Simulation summary

Crystal & Space group & Case & Theory & Remark & Result & observed \\
\hline
Mo & Im-3m & - & PBEsol & - & electronic DOS in a window of about ±0.2 eV centered on the Fermi energy 0.613 states/eV per atom; mean Fermi speed 8.071 10⁵ m/s; free-carrier plasma energy averaged over all directions 8.853 eV; ρ × λ (directional average) 5.845 10⁻¹⁶ Ω m² & plasma energy 7.46 eV (Drude fit by eye to infrared optical constants); Mo (Im-3m): product of resistivity and mean free path 7.7 10⁻¹⁶ Ω m² (film, 295 K, by Fuchs' model, Fuchs-Sondheimer fit of resistivity against thickness) \\
CuSrP & P6$_{3}$/mmc & at the lattice parameters of CaCuP & PBEsol & doubtful & electronic DOS in a window of about ±0.2 eV centered on the Fermi energy 0.066 states/eV per atom & - \\
AlAg$_{2}$Sc & Fm-3m & at the lattice parameters of LiAg$_{2}$Al & LDA & - & electronic DOS in a window of about ±0.2 eV centered on the Fermi energy 0.351 states/eV per atom; mean Fermi speed 6.218 10⁵ m/s & - \\
YAg2Sn & Fm-3m & on the lattice of YPd2Sn & LDA & - & electronic DOS in a window of about ±0.2 eV centered on the Fermi energy 0.288 states/eV per atom & - \\